Calculated properties

We ran r²SCAN on ordered Ga₀.₈₇₅Al₀.₁₂₅P [No. 216] and found that its average volume per atom is 20.3 Å^3/atom.
We ran a fit to the RPA's screening (on r2SCAN's bands) on ZnAlPSe [No. 160] and found that its reciprocal screening length is 1.22 Å⁻¹.
We ran r2SCANh on CaAgAsO₄ [No. 63] and found that its calculated energy band gap is 2.84 eV.
We ran r²SCAN on CaTi₃N [No. 123] and found that its E_form is -0.32 eV atom⁻¹.
We ran r²SCAN on Ca₃GeN [No. 221] and found that its shear modulus μ is 43 GPa and its tensile modulus is 103 GPa.
When the (110) facet of chalcopyrite MgSiP₂ is calculated with the study of adsorption in HSE06 (starting from r2SCAN's structures), the HSE06 adsorption energy of CO is -0.46 eV.
When β-Ni₂As₂O₇ is calculated with r2SCAN+U, the calculated density is 4.93 g/cm³ and the E_compound − E_competing phases is 34 meV per atom.
When a Co dopant on a Ga site (Co_Ga) in hexagonal Ga₂S₃ is calculated with r2SCAN, against HSE06's band edges, the acceptor ionization energy is 0.82 eV and the deepest defect energy level (above the VBM or below the CBM, whichever is closer) is 0.82 eV.
When Ca₂Cu₂HfS₅ [No. 12] is calculated with HSE, the calculated lowest direct bandgap is 1.22 eV and the calculated band gap in the presence of spin-orbit coupling is 0.97 eV.
We ran r²SCAN on Cu₂ZnSiSeS₃ [No. 7] (elements: metals) and found that its lowest E_f (antisite pair) is 0.25 eV.
We ran r2SCANh on Mg₁₆ZrTi₇O₃₂ [No. 5] and found that its E_form is -3.19 eV atom⁻¹.
When the (011) facet of Cu₂TiS₄ [No. 74] is calculated with r²SCAN, the specific surface energy is 0.49 J/m2.
We ran r²SCAN on Cu₂HfSn [No. 194] and found that its average volume per atom is 16.6 Å^3/atom.
As measured, BaSnS2 (P21/c) has a volume of 28.57 Å³/atom (diffraction). When BaSnS₂ [No. 14] is calculated with r2SCAN+rVV10, the average volume per atom is 28.8 Å^3/atom.
When CrSiSe₃ [No. 148] (scheme: MBD-FI, parts: layers) is calculated with HSE06 without dispersion (on r2SCAN+rVV10's structures), the exfoliation energy per unit area from dispersion-uncorrected HSE06 is -2.1 meV Å⁻².
In the lab, Ba2ZnS3 (Pnma) shows a volume of 26.74 Å³/atom (diffraction). When Ba₂ZnS₃ [No. 62] is calculated with r2SCAN+rVV10, the average volume per atom is 26.4 Å^3/atom.
When Mg₂BiN [No. 194] is calculated with r²SCAN, the calculated density is 6.43 g/cm³, the E_compound − E_competing phases is 33 meV per atom, the cohesive energy Ec is 3.24 eV atom⁻¹ and the density of states at the Fermi level is 0.09 per eV per atom.
When Mg₄Ti₅SnO₁₆ [No. 8] is calculated with r2SCANh, the calculated lowest direct bandgap is 4.18 eV, the calculated band gap in the presence of spin-orbit coupling is 4.10 eV, the calculated density is 4.12 g/cm³ and the E_compound − E_competing phases is 77 meV per atom.
When CuHg₂GaTe₄ [No. 31] is calculated with r2SCAN+rVV10, the magnetic moment is 0.00 μB/atom.
When CaAl₂Si₆O₁₆ [No. 1] is calculated with r²SCAN, the incompressibility is 63 GPa.
We ran r²SCAN on Ba₂YFe₃O₈ [No. 123] and found that its shear modulus μ is 73 GPa and its tensile modulus is 188 GPa.
We ran r²SCAN on Li₂Pt₅Si₃ [No. 36] and found that its average volume per atom is 14.6 Å^3/atom.
When the (116) facet of Sr₂Pd₃Sb₂As [No. 71] is calculated with r²SCAN, the specific surface energy is 0.75 J/m2.
When the (010) facet of MgRh₃ [No. 44] is calculated with GGA-PBEsol, the specific surface energy is 2.18 J/m2.